* HfWRuC (P-6m2, no. 187): r2SCAN volume 13.8 Å³ per atom
* C15 CaIr2 (Fd-3m): PBEsol volume 17.5 Å³ per atom
* cubic boron nitride, (111) biaxial strain, ε = -2%: PET-OMat-S (machine-learned potential) volume 5.7 Å³ per atom [experimental value: unstrained BN (F-43m): volume 5.91 Å³/atom (diffraction)]
* AlBAs2 (P-4m2, no. 115): PET-OMAD-S (machine-learned potential) volume 18.0 Å³ per atom
* TiAl2 (P-3m1, no. 164): EAM (force field) volume 17.3 Å³ per atom [experimental value: TiAl2 (Cmmm): volume 16.09 Å³/atom (diffraction)]
* GaBNP (P3m1), -1.5% biaxial strain in the (0001) plane: r2SCAN volume 11.5 Å³ per atom
* AlB2-type MgB2 (P6/mmm), -1% uniaxial strain along [11-20]: PBEsol volume 9.4 Å³ per atom [experimental value: unstrained MgB2 (P6/mmm): volume 9.68 Å³/atom (diffraction)]
* α′-Ag3In (Pm-3m, no. 221): LAK volume 20.5 Å³ per atom [experimental value: volume 17.79 Å³/atom (diffraction)]
* PbGeSeTe (R3m, no. 160): PET-OMAD-S (machine-learned potential) volume 27.3 Å³ per atom
* ordered Ba0.5Sr0.5Al4 (Cmmm, no. 65): PBEsol volume 22.4 Å³ per atom
* A15 Ta3Sn: PBEsol volume 18.2 Å³ per atom [experimental value: volume 18.36 Å³/atom (diffraction)]
* beta-lead fluoride: LDA volume 16.1 Å³ per atom [experimental value: volume 17.38 Å³/atom (diffraction)]
* rock-salt calcium telluride (Fm-3m, no. 225): vdW-DF volume 34.2 Å³ per atom [experimental value: volume 31.93 Å³/atom (diffraction)]
* TaMo2 (I4/mmm, no. 139): MACE-MPA-0 (machine-learned potential) volume 16.4 Å³ per atom
* AgNi2Sn (Fm-3m): LDA volume 13.6 Å³ per atom
* Ti2Li (I4/mmm): PBE volume 18.3 Å³ per atom
* wurtzite aluminum nitride (P6_3mc, no. 186), (0001) biaxial strain, ε = +0.5%: MEAM (force field) volume 10.5 Å³ per atom [experimental value: unstrained AlN (P63mc): volume 10.43 Å³/atom (diffraction)]
* TiAl (titanium aluminide) (P-3m1, no. 164): EAM (force field) (remark: doubtful: it relaxed to a cell whose proportions differ from the given one's by over 8%) volume 17.7 Å³ per atom
* cubic rubidium hexabromotellurate: WC volume 34.4 Å³ per atom
* AlB2-type titanium diboride (P6/mmm, no. 191), (0001) biaxial strain, ε = -1%: PBEsol volume 8.2 Å³ per atom [experimental value: unstrained TiB2 (P6/mmm): volume 8.55 Å³/atom (diffraction)]
* zinc-blende ZnS: PBE volume 20.2 Å³ per atom [experimental value: volume 20.51 Å³/atom (diffraction)]
* VZrTi2N2 (Amm2, no. 38): r2SCAN volume 12.7 Å³ per atom
* CdCuSi (P6_3/mmc, no. 194): PBEsol volume 16.4 Å³ per atom
* face-centered cubic iridium, +2.4% uniaxial deformation along [001]: GFN1-xTB (tight binding) volume 15.4 Å³ per atom [experimental value: unstrained Ir (Fm-3m): volume 14.15 Å³/atom (diffraction)]
* In2AlSbAs2 (I-4m2): PBEsol volume 28.2 Å³ per atom
* VMoC (I-4m2, no. 119): PBEsol volume 11.6 Å³ per atom
* stishovite (silica): PET-OMAD-S (machine-learned potential) volume 7.9 Å³ per atom [experimental value: volume 7.77 Å³/atom (diffraction)]
* MoCo2Ag (P4/mmm, no. 123): PBE volume 13.4 Å³ per atom
* Ag3Pb (Pm-3m, no. 221): EAM (force field) volume 20.3 Å³ per atom
* CsCl-type ScAg: rev-vdW-DF2 volume 19.9 Å³ per atom [experimental value: volume 19.86 Å³/atom (diffraction)]
* CrB-type tantalum monoboride: MACE-MPA-0 (machine-learned potential) volume 11.3 Å³ per atom [experimental value: volume 11.21 Å³/atom (diffraction)]
* NaLi2Sb (Fm-3m, no. 225), at 5 GPa: PBEsol volume 17.2 Å³ per atom